First-principles data

B2 AlRh
functional: optB88-vdW
volume: 13.5 Å³ per atom

B2NP (P-6m2)
functional: r2SCAN+D3(BJ)
formation energy from the elements: 0.13 eV atom⁻¹

TaVO5 (P2_1/m), lattice parameters set to TaNbO5 values
functional: DFT (PBEsol)
average nearest-neighbour interatomic distance: 1.842 Å
V-site bond length averaged over the 6 nearest neighbours: 1.960 Å

AlN (F-43m)
functional: r2SCAN+rVV10
volume: 10.4 Å³ per atom
observed: AlN (P63mc): volume = 10.43 Å³/atom (diffraction)

CoFeNi6 (Fm-3m)
functional: MEAM (force field)
lowest optical phonon frequency at Γ (imaginary shown as negative): 141.3 1/cm

Li8HfO6 (R-3), +1.6% biaxial strain in the (0001) plane
functional: DFT (PBEsol)
calculated bandgap: 5.42 eV

wurtzite SiGe
functional: GFN1-xTB (tight binding)
relative total energy (Cm phase taken as zero): 30.81 meV per atom

LaScNiO4 (I4mm)
functional: DFT (PBE)
N(E) within ~0.2 eV of E_F: 0.271 states/eV per atom
spin polarization near E_F: -56.12 %
largest local magnetic moment (spin contribution): 0.456 μ_B

ZrCl4 (P2/c), pressurized to 1.5 GPa
functional: GW (G0W0 from PBE)
calculated bandgap: 5.57 eV

AlTaO4 (Pc)
functional: r2SCAN+rVV10
volume: 9.7 Å³ per atom
observed: AlTaO4 (C2/m): volume = 11.73 Å³/atom (diffraction)

Y2Co3Ga9 (Cmcm)
functional: DFT (PBE)
total magnetic moment per atom: 0.00 μB per atom

cubic BaSnO3 (Pm-3m)
functional: PET-OMat-S (machine-learned potential)
remark: without LO-TO splitting
top zone-centre optical mode: 567 1/cm
observed: highest zone-centre phonon = 723 cm⁻¹ (cubic perovskite, single crystal, LO3 mode, flux-grown, far-IR spectroscopy)

CdCuS2 (R3m)
functional: MACE-MPA-0 (machine-learned potential)
volume: 21.8 Å³ per atom

Ti5S7Se3 (P3m1), on the lattice of Hf5S7Se3
functional: PBE+D3(BJ)
average nearest-neighbour interatomic distance: 2.506 Å
Ti-site bond length averaged over the 6 nearest neighbours: 2.512 Å

CsKAgSbCl6 (F-43m)
functional: r2SCAN meta-GGA
calculated bandgap: 1.58 eV

ZnC2Se2 (Pc)
functional: r2SCAN meta-GGA
calculated bandgap: 0.00 eV

HfGeSi2O8 (Imm2), pressurized to 5 GPa
functional: DFT (PBEsol)
d_max from Hf to its first coordination shell: 2.034 Å
relative volume change: -1.959 %

beta-NaHSO4, applied [100]–[010] shear of +1.2%
functional: r2SCAN meta-GGA
electron effective mass: 0.55 m0

Li3Fe3NbO8 (R-3m), -0.75% [0001] uniaxial strain
functional: DFT (PBE)
total magnetic moment per atom: 0.93 μB per atom

LuF3 (P-3m1)
functional: DFT (PBEsol)
remark: doubtful
volume: 13.2 Å³ per atom

Li4NaF5 (I4/mmm)
functional: DFT (PBEsol)
shear modulus (VRH average): 42.86 GPa
aggregate Young's modulus Y (VRH): 104.6 GPa
single-crystal elastic constant C11: 117.5 GPa
single-crystal elastic constant C12: 30.44 GPa
single-crystal elastic constant C13: 36.17 GPa

Cr2CN (P-6m2)
functional: DFT (PBE)
length of lattice vector a: 2.697 Å
c-axis lattice parameter: 10.40 Å
theoretical density: 6.591 g cm⁻³
average nearest-neighbour interatomic distance: 2.023 Å
distance from carbon to the closest atom in its first coordination shell: 2.032 Å
d_max from C to its first coordination shell: 2.032 Å

Ir4SiPd (P-6m2)
functional: PET-OMat-S (machine-learned potential)
shear modulus (VRH average): 34.25 GPa
aggregate Young's modulus Y (VRH): 98.58 GPa
single-crystal elastic constant C11: 344.9 GPa
single-crystal elastic constant C12: 334.8 GPa
single-crystal elastic constant C13: 151.9 GPa
single-crystal elastic constant C33: 472.2 GPa

ZnSnPAs (I2_12_12_1)
functional: DFT (PBE)
formation energy from the elements: -0.19 eV atom⁻¹